## SnTeS [P4_2mc]
r2SCAN+D3(BJ) results
B0: 26 GPa

## FeNi2S4 [I41/amd], Mn substituting for Ni, 1 in 8
PBEsol results
substitutional energy: -0.19 eV

## TiNbSi [P31m], Mo substituting for Ti, 1 in 9
HISS results
DOS near EF (about ±0.4 eV): 0.434 states/eV per atom

## Li4Al3GaSe8 (lithium aluminum gallium selenide) [I-4m2]
r2SCAN results
E_mix (ref. LiGaSe2 and LiAlSe2, both P-4m2): 0.424 meV atom⁻¹

## La2YO3 [P-3m1], neutral Y vacancy, 24-atom cell
PBEsol results
DOS near EF (about ±0.4 eV): 0.354 states/eV per atom

## Sn3S2SeTe3 [R3]
HSE06+D3(BJ) results
remark: doubtful: it includes the strain energy of another functional's geometry
formation enthalpy: -0.26 eV/atom

## ZrTiFe2H2 (zirconium titanium iron hydride) [C2/m]
r2SCAN results
average nearest-neighbor distance: 1.911 Å
unit-cell edge length a: 8.708 Å
length of lattice vector b: 6.020 Å
lattice constant c: 6.395 Å
conventional-cell β: 132.8 degrees
avg. distance from Ti to its 4 NNs: 2.198 Å

## Rh3Co7 intermetallic [Amm2]
r2SCAN results
unit-cell edge length a: 4.104 Å
length of lattice vector b: 12.95 Å
lattice constant c: 4.461 Å
crystallographic density Dx: 10.11 g/cc
average nearest-neighbor distance: 2.507 Å
smallest interatomic separation: 2.471 Å

## Mg4Pt2PdAg [R-3m], (11-20) surface, 11.2 Å film
HSE06 results
WF: 4.08 eV

## Y4ScAs5 (yttrium scandium arsenide) [I4/m], (100) facet, t_film = 9.0 Å
HSE06 results
electron affinity: 3.91 eV

## HoTiGe (holmium titanium germanide) [P4/nmm]
PBEsol+U results
DOS near EF (about ±0.2 eV): 0.812 states/eV per atom
spin polarisation near the Fermi level: 13.67 %
largest atomic spin magnetic moment: 4.066 μB
measured: ordered moment 10 μB (for Ho, at 2 K, by neutron diffraction, on a powder)

## BaMnFeAs2 (barium manganese iron arsenide) [I-4m2], (100) facet, t_film = 7.9 Å
PBEsol+DMFT results
largest lasting magnetic moment of any d shell in the paramagnetic regime: 3.632 μB
largest equal-time local magnetic moment of any d shell: 3.762 μB

## InGaBi2 intermetallic [I-42d]
PET-MAD-S 1.6 (machine-learned potential) results
volume per atom: 35.1 Å3/atom

## MgVO3 (magnesium vanadium oxide) [Cmcm]
SCAN+rVV10 results
largest atomic spin magnetic moment: 1.021 μB

## SrPd2In intermetallic [R-3m], (10-10) facet, t_film = 8.0 Å
PBEsol results
remark: doubtful
DOS near EF (about ±0.2 eV): 0.386 states/eV per atom

## Sr2SbBr, slab model of the (001) surface, film thickness ~10 Å, {100}-oriented with respect to the parent cubic axes, Bi in place of the outermost Sb
PBEsol results
ionization energy: 3.86 eV